Computed values

We ran WC on ScNbO4 (Cmc21) (+2.4% biaxial strain in the (001) plane) and found that its calculated bandgap energy is 2.9 eV. Measurements on unstrained ScNbO4 (monoclinic wolframite-type, P2/c) find a band gap of 4.8 eV (powder, UV-vis diffuse reflectance).

We ran HISS on ordered Sn0.5Ge1.5Pb3 (I-4m2, #119) and found that its calculated bandgap energy is 0.0 eV.

When TiWC (P31m, #157) is calculated with DFT-PBEsol, the calculated bandgap energy is 0.0 eV.

We ran AM05 on ZrCoGe (P4/nmm) and found that its calculated bandgap energy is 0.0 eV.

We ran TPSSh on ZrTiSnS6 (P3m1, #156) (uniaxial ε_[11-20] = +2%, ε⊥ = 0) and found that its calculated bandgap energy is 1.1 eV.

When CaCd2Sb2 (P-3m1, #164) (8 GPa) is calculated with DFT-HSE06, the calculated bandgap energy is 0.8 eV.

When Lu2S2Se (Immm) is calculated with DFT-PBEsol, the calculated bandgap energy is 1.5 eV.

When KAg2PSe4 (I-42m) is calculated with mBJ, the calculated bandgap energy is 1.4 eV.

When barium titanium trisulfide (BaTiS3) (P4mm, #99) is calculated with WC, the calculated bandgap energy is 0.0 eV. Measurements on BaTiS3 (hexagonal room-temperature phase, P63cm) find a band gap of 0.3 eV (300 K, scanning tunnelling spectroscopy).

We ran evGW0@PBEsol on sodium hexafluoroniobate(V) (NaNbF6) (Fm-3m, #225) (same cell size and shape as InNbF6) and found that its calculated bandgap energy is 11.6 eV.

When ZrSHCl (R3m, #160) (uniaxial ε_[1-100] = +2.4%, ε⊥ = 0) is calculated with DFT (LDA), the calculated bandgap energy is 1.9 eV.

When PdCu4Sb (F-43m, #216) (+2.25% shear, axes [001] and [110]) is calculated with DFT-r2SCAN, the calculated bandgap energy is 0.0 eV.

We ran HSE12 on PtCu (P4mm) and found that its calculated bandgap energy is 0.0 eV.

When Ti6TaMoGe4 (C2/m, #12) is calculated with HSE12s+SOC, the calculated bandgap energy is 0.0 eV.

When ordered Hg0.25Zn0.75Te (Pmm2, #25) is calculated with HSE12, the calculated bandgap energy is 1.8 eV.

We ran DFT (LDA) on CdCoS2 (P-4m2, #115) (remark: not the ground state) and found that its calculated bandgap energy is 0.0 eV.

When ScGa2Al2N5 (R3m) (+0.5% biaxial strain in the (0001) plane) is calculated with DFT-r2SCAN, the calculated bandgap energy is 3.0 eV.

When Pt5SnSb (P4/mmm) is calculated with DFT (LDA), the calculated bandgap energy is 0.0 eV.

When Ti4TaRh3 (P4/mmm, #123) is calculated with DFT-PBEsol, the calculated bandgap energy is 0.0 eV.

When Sc4HfTiIr6 (C2/m, #12) (-0.5% equibiaxial strain in (100)) is calculated with DFT-PBEsol, the calculated bandgap energy is 0.0 eV.

We ran DFT (LDA) on CaSnSeO6 (P312, #149) and found that its calculated bandgap energy is 2.4 eV.

When eta-AuSn4 (Ccce) (-0.8% biaxial strain in the (001) plane) is calculated with HSE03+SOC, the calculated bandgap energy is 0.0 eV.

When KPd2P2 (I4/mmm) is calculated with HISS, the calculated bandgap energy is 0.0 eV.

When Be5Hf (P6/mmm) is calculated with DFT-HSE06, the calculated bandgap energy is 0.0 eV.

When Be3MgSeTe3 (R3m, #160) (uniaxially strained by -2.4% along [0001]) is calculated with mBJ, the calculated bandgap energy is 2.3 eV.

When strontium carbonate (SrCO3) (R3m, #160) (-2.25% equibiaxial strain in (11-20)) is calculated with MS0, the calculated bandgap energy is 5.2 eV.

When Hf2PtS6 (P-3m1) is calculated with rVV10, the calculated bandgap energy is 0.7 eV.

When ordered Si2.5Ge1.5C (R3m, #160) is calculated with DFT-HSE06, the calculated bandgap energy is 0.0 eV.

When Mg2CoSn (P63/mmc) (-1% uniaxial strain along [11-20]) is calculated with DFT-HSE06, the calculated bandgap energy is 0.0 eV.

We ran v2-sregTM on caesium lithium sulphate (CsLiSO4) (F-43m, #216) and found that its calculated bandgap energy is 5.3 eV.

When Ta3Li2 (I4/mmm, #139) is calculated with HISS, the calculated bandgap energy is 0.0 eV.

When Ga3AlP3As (Amm2, #38) is calculated with M08-HX, the calculated bandgap energy is 3.9 eV.